Calculated properties

r²SCAN0 run on Na₂H₄NiSe₂O₁₀ [P1̄], +2% biaxial (100) strain at constant perpendicular cell length finished: calculated band gap = 6.03 eV
r²SCAN+D3(BJ) run on K₂NaAsCl₆ [Fm3̄m], at p = 2 GPa finished: hole mass (harmonic mean over directions) = 2.085 m_e
PBE+D3(BJ) run on VWS₂Se₂ [P6̄m2], in the unit cell of TaWS₂Se₂ finished: mean distance to the nearest neighbour = 2.460 Å, mean distance from the V site to its 6 nearest neighbours = 2.482 Å
MACE-MPA-0 (machine-learned potential) run on Sr₂NbSnO₆ [P4/mmm] finished: formation energy = -2.61 eV/atom
PBEsol run on AgNa₂N [P4/mmm] finished: formation energy = 0.19 eV/atom
PBE run on CaSn [Cmcm] finished: longest distance from Ca to its first shell of neighbours = 3.806 Å
MACE-MPA-0 (machine-learned potential) run on ordered Sn₀.₅Si₀.₅O₂ [P2₁] finished: lowest optical phonon at the zone centre (negative if imaginary) = 82.37 cm⁻¹
r²SCAN run on Mg₆ZnO₇ [R3̄m], [112̄0] axis strained uniaxially by +1% finished: hole mass (harmonic mean over directions) = 1.654 m_e, energy relative to the unstrained cell = 0.883 meV/atom, uniaxial stress, positive in tension = 2.998 GPa
PBEsol run on CaTi2Pb2 [P4/nmm], at 2 GPa finished: change in volume = -3.121 %
PBEsol+U run on cubic perovskite potassium nickel trifluoride [Pm3̄m], [110] axis strained uniaxially by -2.4% finished: net magnetic moment = 0.00 μB/atom
LDA run on BaPbSn₂Se₆ [P4/mmm] finished: volume = 28.8 Å³/atom
PBEsol run on PtPd3Ge4 [Pm] finished: volume = 15.9 Å³/atom
TPSS run on barium titanium selenide (BaTiSe₃) [Amm2] (remark: doubtful) finished: density of states within about 0.2 eV of the Fermi level = 0.068 states/eV per atom
LDA run on MnCo3 [Pm-3m], on the lattice of IrCo3 (remark: doubtful) finished: net magnetic moment = 0.19 μB/atom; vs expt.: unstrained Co0.75Mn0.25 (alloy, Fm-3m): saturation moment per atom 0.5 μB (magnetisation)
LDA run on Nb₃Si [Pm3̄n], in the unit cell of Mo₃Si finished: density of states at the Fermi level = 1.075 states/eV per atom
PBE run on Tl₂MnCoBr₆ [P3̄m1], biaxial ε∥ = +2.25%, (0001) plane finished: strain normal to the (0001) plane = -0.090 %